Computed values

## Ti$_2$Ag in I4/mmm, Ag-site Au, 1-in-9 replacement
GGA-PBE results
density of states within about 0.4 eV of the Fermi energy: 0.763 states/eV per atom

## Na$_2$Be$_2$O$_3$ in P2$_1$/c, Na-site Ag, 1-in-8 replacement
PBE0@PBE results
theoretical maximum gap around the Fermi energy: 5.665 eV
theoretical gap between the highest occupied and lowest unoccupied levels: 5.665 eV

## ZrSSe in R3m, sheet, thickness of 2 layers
LDA results
remark: doubtful
ionization energy: 6.28 eV

## corundum-type Ti2O3 in R-3c
GGA-PBEsol results
atomic volume: 10.2 Å³/atom
experiment: volume 10.53 Å³/atom (diffraction)

## KCl, (001) film, about 12 Å thick, with Au for the outermost K
HSE06 results
E$_{vac}$ − E$_{CBM}$: 5.49 eV

## titanium monoselenide, (100) film, roughly 10 Å in thickness, outermost Se sites occupied by B
vdW-DF2 results
workfunction: 4.98 eV

## C15 ZrV$_2$ in Fd-3m, Zr-site Hf, 12.5% Hf-doped
GGA-PBE results
density of states within about 0.4 eV of the Fermi energy: 1.707 states/eV per atom

## Ti$_5$C$_2$N$_3$ in I4/mmm
PET-OMat-S (machine-learned potential) results
Voigt–Reuss–Hill shear modulus: 180.9 GPa
Young's modulus E in the Hill approximation: 437.3 GPa
stiffness matrix element C11: 483.0 GPa
stiffness matrix element C12: 147.8 GPa
stiffness matrix element C13: 120.1 GPa
stiffness matrix element C33: 509.9 GPa
experiment: Ti5C2N3 (alloy, Fm-3m): Young's modulus 459 GPa (298 K, sound velocity); TiC0.40N0.60 (alloy, Fm-3m): shear modulus 199 GPa (296 K, surface Brillouin scattering)

## CuO in P42/mmc, (101) surface, 7.6 Å film
GGA-PBE results
density of states within about 0.2 eV of the Fermi energy: 0.693 states/eV per atom

## Re$_3$Co(10-10) surface in P6$_3$/mmc, 13.8 Å thick
LDA results
nearest-neighbor distance averaged over all atoms: 2.590 Å
film thickness t from the outermost nuclear positions: 12.05 Å
shortest interatomic contact: 2.523 Å

## hcp Ag in P63/mmc, (0001) surface, 7.1 Å film
r²SCAN results
remark: doubtful
workfunction: 4.48 eV
experiment: Ag (Fm-3m): work function 4.64 eV

## Al2NP in P3m1, (11-20) surface, 3.5 Å film
GGA-PBEsol results
ionization energy: 5.73 eV